First-principles data

NaFeNb2O6 [P4/mmm], on the lattice of NaScNb2O6 by DFT (PBE) → avg. NN distance rNN 2.149 Å, mean bond length between the Fe site and its 12 nearest neighbours 2.789 Å
tetragonal Al2NiMn [P4/mmm, tetragonal] by DFT (PBEsol) → a 4.053 Å, c 2.886 Å, density ρ 5.870 g/cm³, avg. NN distance rNN 2.488 Å
NaSmS2 [P4/mmm], -0.8% biaxial strain in the (001) plane by DFT (PBE) → ε⊥ (normal to the (001) plane) 0.193 %
tetragonal Ni8CO [P4/mmm, tetragonal], ferromagnetic by r2SCAN meta-GGA → DOS within ~0.2 eV of EF 0.951 states/eV per atom, spin polarization ratio near the Fermi energy -62.38 %, largest atomic spin magnetic moment 0.818 μB
tetragonal CoLa2O4 [I4/mmm, tetragonal], opposite spins on successive (110) layers by DFT (PBE) → density ρ 7.127 g/cm³, avg. NN distance rNN 2.151 Å
orthorhombic Hg3SeTe2 [Imm2, orthorhombic] by DFT-LDA → bulk elastic modulus 50 GPa
hexagonal InPtLa [P-62m, hexagonal] by DFT (PBE) → average volume per atom 24.3 Å3/atom
rhombohedral Ti2NiCoO6 [R3, rhombohedral] by rigid-ion Morse (force field) (remark: without LO-TO splitting) → highest Γ-point phonon frequency 796 cm^-1
monoclinic PdTiSi2 [P2_1/m, monoclinic], under biaxial strain of +2.4% in the (100) plane, other dimensions fixed by PET-OMAD-S (machine-learned potential) → ΔE vs. the undeformed cell 14.96 meV atom⁻¹, average in-plane normal stress (+ tensile, − compressive) 6.529 GPa
tetragonal Ag2LiAsO4 [I-42m, tetragonal] by DFT (PBE) (remark: doubtful) → DOS within ~0.2 eV of EF 0.041 states/eV per atom
indium(II) selenide (InSe), freestanding sheet, in-plane εxx = εyy = +2.4% by DFT (PBE) (remark: doubtful) → harmonic mean of the directional hole effective masses 2.600 mₑ
WMoS4 [R3m], +2% uniaxial strain along [11-20] by PBE+D3(BJ) → me* 0.67 mₑ
GeSi7 [Pmm2] by GFN1-xTB (tight binding) (remark: without LO-TO splitting) → highest Γ-point phonon frequency 441 cm^-1
tetragonal lead(II) titanate [P4mm, tetragonal] by GLLB-SC → theoretical VBM–CBM gap 3.20 eV
Cr2Tl [I4/mmm], +3% biaxial strain in the (001) plane by DFT (PBE) → DOS within ~0.2 eV of EF 1.048 states/eV per atom, mean Fermi velocity ⟨vF⟩ 2.725 10⁵ m/s, ΔE vs. the undeformed cell 15.89 meV atom⁻¹, average in-plane normal stress (+ tensile, − compressive) 5.723 GPa
SiC [P3m1] by PET-OMAD-S (machine-learned potential) → average volume per atom 10.3 Å3/atom; vs measured: SiC (R3m): volume 10.35 Å³/atom (diffraction)
tetragonal ordered Ba0.5Sr0.5ZrO3 [I-42m, tetragonal] by DFT (PBEsol) → me* 0.71 mₑ
trigonal ordered ReS0.25Te1.75 [P3m1, trigonal] by rev-vdW-DF2 (remark: doubtful) → magnetic moment per atom 0.15 μB/atom
α-aluminum trihydride, -2.4% (0001) biaxial strain by HSEsol → theoretical VBM–CBM gap 3.28 eV; vs measured: unstrained AlH3 (R-3c): optical gap 3.72 eV (powder, UV-vis diffuse reflectance absorption edge)
rhombohedral ordered Si0.5Ge0.125Sn0.375 [R3m, rhombohedral], -1.6% (0001) biaxial strain by PET-MAD-S 1.6 (machine-learned potential) → ΔE vs. the undeformed cell 4.961 meV atom⁻¹, average in-plane normal stress (+ tensile, − compressive) -1.970 GPa
diantimony tritelluride (Sb2Te3), freestanding sheet, in-plane εxx = εyy = +0.5% by PBE+D3(BJ) → theoretical direct band gap 0.952 eV
Li2TaNbO6 [R3], +3.6% shear strain between [0001] and [1-100] by DFT (PBE) → avg. NN distance rNN 1.954 Å, distance from oxygen to the closest atom in its first coordination shell 1.897 Å, longest center-to-vertex distance in the O coordination polyhedron 2.450 Å
orthorhombic ordered Ge0.5Sn0.5O2 [Pmn2_1, orthorhombic] by DFT-LDA → average volume per atom 10.4 Å3/atom
TiNbV2N4 [P3m1], -4.5% biaxial strain in the (0001) plane by PET-OMat-S (machine-learned potential) → ΔE vs. the undeformed cell 77.24 meV atom⁻¹, average in-plane normal stress (+ tensile, − compressive) -4.938 GPa
MoSiC2 [P-4m2] by DFT (PBE) → frequency of the lowest Γ-point optical mode (negative values denote imaginary frequencies) 204.7 cm^-1
trigonal Ti2ZrBa3O9 [P-3m1, trigonal] by DFT (PBEsol) → elastic stiffness c33 315.6 GPa, elastic stiffness c44 108.7 GPa
spinel Ti2LiO4, +3% (001) biaxial strain by DFT (PBEsol) → average volume per atom 10.8 Å3/atom; vs measured: unstrained Ti2LiO4 (Fd-3m): volume 10.55 Å³/atom (diffraction)
tetragonal SnMgO2 [P4mm, tetragonal] by r²SCAN+rVV10 → me* 0.49 mₑ
rhombohedral ordered Mg0.5Cd0.5Se [R3m, rhombohedral], under biaxial strain of +1% in the (10-10) plane, other dimensions fixed by r2SCAN meta-GGA → ε(0) 8.3
trigonal Mg2SrSb2 [P-3m1, trigonal] by DFT (PBE) → average volume per atom 30.8 Å3/atom; vs measured: volume 29.96 Å³/atom (diffraction)
rhombohedral ordered Ge0.75Si0.25 [R3m, rhombohedral], -2% (10-10) biaxial strain by DFT (PBE) → theoretical VBM–CBM gap 0.18 eV
orthorhombic ordered Zr0.5Ti0.5Si2 [Amm2, orthorhombic], -3.6% (100) biaxial strain by PW91 → DOS within ~0.2 eV of EF 0.233 states/eV per atom